How well do first-principles methods describe YTc2 (P63/mmc)?

Volume. Calculations give 18.33 Å³/atom with r2SCAN, 18.18 Å³/atom with r²SCAN+rVV10 and 18.52 Å³/atom with PBE. In the lab it is 18.43 Å³/atom (diffraction).